DFT results

chromium vanadium molybdenum nitride (CrV₂MoN₄) (P3m1) by GGA-PBEsol -> calculated band gap 0.00 eV
Ta2Pd4Ag3 (C2/m) by vdW-DF -> calculated band gap 0.00 eV
Ti2In2P (R-3m) by SOGGA11 -> calculated band gap 0.00 eV
cesium potassium nickel chloride (CsKNiCl₅) (Imm2) by HSE -> calculated band gap 1.77 eV
BeZn2Hg2Te5 (P1) by HSEsol -> calculated band gap 1.44 eV
Cu₃SbTe₂S₂ (P1) by GAM -> calculated band gap 0.00 eV
Pb2HgS2I2 (C2/m), (010) surface, 8.9 Å film by HISS -> calculated band gap 3.33 eV
TlCuZrSe3 (Cmcm) by HSE -> calculated band gap 1.06 eV
rubidium magnesium manganese chloride (RbMgMnCl₆) (C2) by HSE -> calculated band gap 1.99 eV
Cs₈S₂TeSe (C2/m) by B3PW91 -> calculated band gap 3.13 eV
Sr₃NBi(11-20) surface (P6₃/mmc), 7.2 Å thick by r²SCAN (remark: doubtful: the gap is so narrow that the bands may be crossed or inverted) -> calculated band gap 0.06 eV; vs measured: bulk Sr3NBi (Pm-3m): band gap = 0.89 eV (powder, diffuse reflectance)
ZrHfS₂Te₂ (P2/m) by HSEsol -> calculated band gap 0.00 eV
Pt₃TiS₃Te₅ (Cm) by r²SCAN+D3(BJ) -> calculated band gap 0.00 eV
Ruddlesden–Popper Sr3Ti2O7 (I4/mmm) by GGA-PBEsol -> calculated band gap 1.93 eV; vs measured: band gap = 3.22 eV (powder, photoelectrochemical photocurrent spectrum)
rubidium cadmium tin telluride (Rb₂CdSnTe₄) (I-42m) by r²SCAN -> calculated band gap 1.18 eV
IrSn2 (Fm-3m) by r²SCAN+SOC -> calculated band gap 0.00 eV; vs measured: band gap = 0 eV (a metal, no gap)
Mg-Bi compound Mg₅Bi, (10-10) surface slab, t_film ≈ 8 Å, surface ∥ parent {11-20}_hex by HSE -> calculated band gap 0.00 eV
indium telluride (In₂Te), (110) surface slab, film thickness ~12 Å by GGA-PBEsol -> calculated band gap 0.00 eV
PbTe3 (P4/nmm), (100) surface, 11.2 Å film by HSE -> calculated band gap 0.00 eV
NbC (Amm2) by SOGGA -> calculated band gap 0.00 eV; vs measured: NbC (NaCl type, Fm-3m): band gap = 0 eV (a metal, no gap)
ZrHfSSe₃ (Cm), two-dimensional crystal, 2-layer by HSE06@PBE -> calculated band gap 1.34 eV
ordered Cd₀.₅Zn₀.₅Te(110) surface (Pmc2₁), 11.5 Å thick by HSE -> calculated band gap 2.22 eV
Mg-Zn-Al compound Mg₅Zn₄Al₄ (I4/m) by HSE -> calculated band gap 0.00 eV
AlIn₄As₂Sb₃(100) surface (Imm2), 8.9 Å thick by HSE -> calculated band gap 1.29 eV